Calculated properties

r2SCAN meta-GGA run on VIrPb intermetallic (F-43m) (remark: without LO-TO splitting) finished: maximum zone-center phonon frequency (no LO-TO splitting) = 176 cm⁻¹
HSE06 hybrid DFT run on PtAu3 intermetallic (C2/m), +2.4% biaxial strain in the (001) plane (remark: without LO-TO splitting) finished: maximum zone-center phonon frequency (no LO-TO splitting) = 153 cm⁻¹
r2SCAN meta-GGA run on Mo2CoB2 (Immm), +1% biaxial strain in the (001) plane, other dimensions held (remark: without LO-TO splitting) finished: maximum zone-center phonon frequency (no LO-TO splitting) = 610 cm⁻¹
DFT (PBEsol) run on Al6P2As3Sb (P-4m2) (remark: without LO-TO splitting) finished: maximum zone-center phonon frequency (no LO-TO splitting) = 431 cm⁻¹
HSE06 hybrid DFT run on infinite-layer LaNiO2, -1.6% biaxial strain in the (001) plane (remark: doubtful; without LO-TO splitting) finished: maximum zone-center phonon frequency (no LO-TO splitting) = 605 cm⁻¹
HSE06 hybrid DFT run on indium manganese phosphide InMnP (P4/nmm) (remark: without LO-TO splitting) finished: maximum zone-center phonon frequency (no LO-TO splitting) = 361 cm⁻¹
DFT-LDA run on L12 TiIr3 (Pm-3m), +2% biaxial strain in the (001) plane, other dimensions held (remark: without LO-TO splitting) finished: maximum zone-center phonon frequency (no LO-TO splitting) = 196 cm⁻¹
Stillinger-Weber (force field) run on Cd3Hg3Se5Te (P3m1), -0.5% biaxial strain in the (10-10) plane (remark: without LO-TO splitting) finished: maximum zone-center phonon frequency (no LO-TO splitting) = 253 cm⁻¹
r2SCAN meta-GGA run on ordered Mg0.4Cd0.4Hg0.2Se (Imm2) (remark: without LO-TO splitting) finished: maximum zone-center phonon frequency (no LO-TO splitting) = 291 cm⁻¹
DFT (PBEsol) run on Ga7AlN5As3 (P3m1) (remark: without LO-TO splitting) finished: maximum zone-center phonon frequency (no LO-TO splitting) = 597 cm⁻¹
HISS run on silver strontium lanthanum selenide AgSr2LaSe4 (P2/m) (remark: without LO-TO splitting) finished: maximum zone-center phonon frequency (no LO-TO splitting) = 178 cm⁻¹
PET-MAD-S 1.6 (machine-learned potential) run on lithium lanthanum scandium telluride Li2LaScTe4 (P2/m) (remark: without LO-TO splitting) finished: maximum zone-center phonon frequency (no LO-TO splitting) = 249 cm⁻¹
DFT (PBEsol) run on silver thallium telluride AgTlTe (Pnma), +0.8% biaxial strain in the (001) plane (remark: without LO-TO splitting) finished: maximum zone-center phonon frequency (no LO-TO splitting) = 142 cm⁻¹
DFT (PBEsol) run on magnesium cadmium zinc oxide MgCd2Zn3O6 (P3m1) (remark: without LO-TO splitting) finished: maximum zone-center phonon frequency (no LO-TO splitting) = 579 cm⁻¹
rVV10 run on PbCr2I6 (C2/m) (remark: without LO-TO splitting) finished: maximum zone-center phonon frequency (no LO-TO splitting) = 186 cm⁻¹
r2SCAN meta-GGA run on MnIrCoGe (F-43m), at 12 GPa (remark: without LO-TO splitting) finished: maximum zone-center phonon frequency (no LO-TO splitting) = 281 cm⁻¹
PBEsol+D3(BJ) run on magnesium lanthanum copper phosphide MgLaCuP2 (P3m1) (remark: without LO-TO splitting) finished: maximum zone-center phonon frequency (no LO-TO splitting) = 403 cm⁻¹
r2SCAN meta-GGA run on tetragonal SrHfO3 (I4/mcm) (remark: without LO-TO splitting) finished: maximum zone-center phonon frequency (no LO-TO splitting) = 830 cm⁻¹
PET-OMat-S (machine-learned potential) run on ordered In0.2Ga0.4Al0.4P (I-4m2) (remark: without LO-TO splitting) finished: maximum zone-center phonon frequency (no LO-TO splitting) = 443 cm⁻¹
DFT (PBEsol) run on SrRhGa intermetallic (P4/nmm), -0.75% biaxial strain in the (001) plane (remark: without LO-TO splitting) finished: maximum zone-center phonon frequency (no LO-TO splitting) = 239 cm⁻¹
r2SCAN meta-GGA run on tin mercury selenide SnHg4Se5 (I-4), on the lattice of SnCd4Se5 (remark: without LO-TO splitting) finished: maximum zone-center phonon frequency (no LO-TO splitting) = 171 cm⁻¹
DFT (PBEsol) run on Cs2Ac2SeS3 (Pm) (remark: without LO-TO splitting) finished: maximum zone-center phonon frequency (no LO-TO splitting) = 227 cm⁻¹
PBEsol+D3(BJ) run on AgSbF6 (R-3), at 3 GPa (remark: without LO-TO splitting) finished: maximum zone-center phonon frequency (no LO-TO splitting) = 608 cm⁻¹
PET-MAD-S 1.6 (machine-learned potential) run on Sc2HfIr2 intermetallic (P-3m1), +0.75% uniaxial strain along [11-20] (remark: without LO-TO splitting) finished: maximum zone-center phonon frequency (no LO-TO splitting) = 250 cm⁻¹
vdW-DF-cx run on rock salt PbSe (Fm-3m), -0.5% biaxial strain in the (110) plane (remark: without LO-TO splitting) finished: maximum zone-center phonon frequency (no LO-TO splitting) = 63 cm⁻¹; vs observed: unstrained PbSe (NaCl type, Fm-3m): zone-centre TO phonon 44 cm⁻¹ (77 K)
DFT (PBEsol) run on MgScPt intermetallic (I4mm) (remark: without LO-TO splitting) finished: maximum zone-center phonon frequency (no LO-TO splitting) = 334 cm⁻¹
r2SCAN meta-GGA run on copper sulfide CuS (P63mc), +1.2% biaxial strain in the (0001) plane (remark: without LO-TO splitting) finished: maximum zone-center phonon frequency (no LO-TO splitting) = 325 cm⁻¹; vs observed: CuS (hexagonal, P63/mmc): highest zone-centre phonon 474 cm⁻¹ (film, Raman spectroscopy)
rVV10 run on ZrSn2S3Se3 (P3m1), +0.5% biaxial strain in the (0001) plane (remark: without LO-TO splitting) finished: maximum zone-center phonon frequency (no LO-TO splitting) = 298 cm⁻¹
SevenNet-0 (machine-learned potential) run on Cs3AuO (Pm-3m) (remark: without LO-TO splitting) finished: maximum zone-center phonon frequency (no LO-TO splitting) = 114 cm⁻¹
HSE03 run on InAl2P3 (Immm) (remark: without LO-TO splitting) finished: maximum zone-center phonon frequency (no LO-TO splitting) = 325 cm⁻¹
DFT-LDA run on ordered In0.2Al0.8Sb0.2As0.8 (R3m) (remark: without LO-TO splitting) finished: maximum zone-center phonon frequency (no LO-TO splitting) = 380 cm⁻¹
HSE06 hybrid DFT run on Ba2GeAl (R3m) (remark: without LO-TO splitting) finished: maximum zone-center phonon frequency (no LO-TO splitting) = 301 cm⁻¹